Computed values

| crystal | symmetry | functional | result | expt. |
|---|---|---|---|---|
| MnTi2O4 | I41/a | r2SCAN+U | theoretical minimum vertical gap between the valence and conduction bands 0.89 eV | - |
| N8OSi6Sr | Imm2 | r2SCAN meta-GGA | theoretical minimum vertical gap between the valence and conduction bands 5.10 eV | - |
| AgTe2Tl3 | P21/m | HSE06 hybrid DFT | theoretical minimum vertical gap between the valence and conduction bands 0.89 eV | - |
| aluminum phosphate | C2 | HSE06 hybrid DFT | theoretical minimum vertical gap between the valence and conduction bands 7.46 eV | - |
| N5ScTi3 | Cm | HSE06 hybrid DFT | theoretical minimum vertical gap between the valence and conduction bands 2.63 eV | - |
| Br9P2Rb3 | P-3m1 | HSE06 hybrid DFT | theoretical minimum vertical gap between the valence and conduction bands 2.04 eV | - |
| BiCuLiO4 | Imma | HSE06 hybrid DFT | theoretical minimum vertical gap between the valence and conduction bands 1.82 eV | - |
| Br11Hg5K | C2/m | HSE06 hybrid DFT | theoretical minimum vertical gap between the valence and conduction bands 3.40 eV | - |
| InZrF6 | Fm-3m | r2SCAN meta-GGA | theoretical minimum vertical gap between the valence and conduction bands 0.85 eV | - |
| BeO3Pb2 | R32 | HSE06 hybrid DFT | theoretical minimum vertical gap between the valence and conduction bands 4.01 eV | - |
| ordered Sc0.25Al0.75N | Pmn21 | HSE06 hybrid DFT | theoretical minimum vertical gap between the valence and conduction bands 5.05 eV | - |
| alpha-hafnium nitride bromide | - | r2SCAN+D4 | theoretical minimum vertical gap between the valence and conduction bands 2.52 eV | - |
| ordered Au3Se0.5S1.5 | P2 | r2SCAN+D4 | theoretical minimum vertical gap between the valence and conduction bands 2.20 eV | - |
| nitrogen pentachloride | R3m | rev-vdW-DF2 | theoretical minimum vertical gap between the valence and conduction bands 2.02 eV | - |
| BaO2SSi | P212121 | HSE06 hybrid DFT | theoretical minimum vertical gap between the valence and conduction bands 5.49 eV | - |
| RbLiSi2O5 | Pca21 | r2SCAN meta-GGA | theoretical minimum vertical gap between the valence and conduction bands 5.55 eV | - |
| CsNaZrS3 | Cmcm | HSE06 hybrid DFT | theoretical minimum vertical gap between the valence and conduction bands 2.80 eV | - |
| Cr2SbAsO6 | R3 | r2SCAN+rVV10 | theoretical minimum vertical gap between the valence and conduction bands 2.58 eV | - |
| Ba2Na2O6 | I213 | HSE06 hybrid DFT | theoretical minimum vertical gap between the valence and conduction bands 4.80 eV | - |
| CuTaO3 | R-3c | vdW-DF-cx | theoretical minimum vertical gap between the valence and conduction bands 0.83 eV | band gap = 2.23 eV (powder, diffuse reflectance) |
| CaMg4ZnP4 | Pm | HSE06 hybrid DFT | theoretical minimum vertical gap between the valence and conduction bands 1.99 eV | - |
| BaPb2F6 | P31c | HSEsol | theoretical minimum vertical gap between the valence and conduction bands 6.14 eV; theoretical SOC-corrected band gap 5.24 eV; ρ_calc 7.63 g/cm3; ΔE vs. competing phases 26 meV/atom | - |
| Cl2Fe2O4Sr3 | I4/mmm | r2SCAN+rVV10 | theoretical minimum vertical gap between the valence and conduction bands 1.76 eV | - |
| BiBrMgO2 | P21/m | HSE06 hybrid DFT | theoretical minimum vertical gap between the valence and conduction bands 4.68 eV | - |